{"formula": "Rh2NiAl4", "sg": "R-3m", "case": "-4.5% biaxial strain in the (0001) plane, other dimensions held", "xc": "HSE", "calculated band-gap energy [eV]": 0.00}
{"formula": "Mo1 Nb1 S8 Ta1 Zr1", "sg": "No. 8", "xc": "MS0", "calculated band-gap energy [eV]": 0.00}
{"formula": "magnesium lead sulfide MgPb3S4", "sg": "No. 12", "case": "biaxial ε∥ = +2%, (001) plane", "xc": "TPSSh", "calculated band-gap energy [eV]": 1.41}
{"formula": "ordered Ge0.125Si0.875", "sg": "No. 166", "case": "+2.4% biaxial strain in (0001), no Poisson relaxation", "xc": "DFT-LDA", "calculated band-gap energy [eV]": 0.00}
{"formula": "barium cadmium oxide Ba4CdO5", "sg": "No. 87", "xc": "rSCAN", "calculated band-gap energy [eV]": 2.63}
{"formula": "Mn2Ga3 intermetallic", "sg": "No. 164", "case": "FM", "xc": "DFT-LDA", "calculated band-gap energy [eV]": 0.00}
{"formula": "As10Te3", "sg": "R-3m", "xc": "TM", "calculated band-gap energy [eV]": 0.00}
{"formula": "C20H14P2O2", "sg": "No. 2", "xc": "HSE06+D3(BJ)", "calculated band-gap energy [eV]": 1.95}
{"formula": "Sr2MnGe2OS6", "sg": "P-421m", "case": "no spin", "experiment": "Sr2MnGe2OS6 (P-421m): band gap 3.51 eV (optical)", "xc": "HISS", "calculated band-gap energy [eV]": 0.00}
{"formula": "lithium strontium gold oxide LiSr2AuO4", "sg": "No. 123", "case": "biaxial ε∥ = -1%, (001) plane", "xc": "HSE", "calculated band-gap energy [eV]": 2.95}
{"formula": "Cd1 Pb3 Se2 Te2", "sg": "No. 166", "case": "biaxial ε∥ = -0.75%, (11-20) plane", "xc": "B3PW91", "calculated band-gap energy [eV]": 1.36}
{"formula": "magnesium lanthanum nitride MgLa3N", "sg": "No. 47", "xc": "HSE12s", "calculated band-gap energy [eV]": 0.00}
{"formula": "Mg7Zn", "sg": "P-6m2", "case": "+0.5% uniaxial strain along [1-100]", "xc": "rVV10", "calculated band-gap energy [eV]": 0.00}
{"formula": "ZrMn6GaPb5 intermetallic", "sg": "No. 187", "case": "lattice fixed to that of ZrMn6GaGe5", "xc": "HISS", "calculated band-gap energy [eV]": 0.00}
{"formula": "Ba3Mg2Cu2Bi4 intermetallic", "sg": "No. 164", "case": "+2% biaxial strain in (0001), no Poisson relaxation", "xc": "HSE", "calculated band-gap energy [eV]": 0.40}
{"formula": "Sr2As2O2Se3", "sg": "C2/m", "xc": "GGA-PBEsol", "calculated band-gap energy [eV]": 0.84}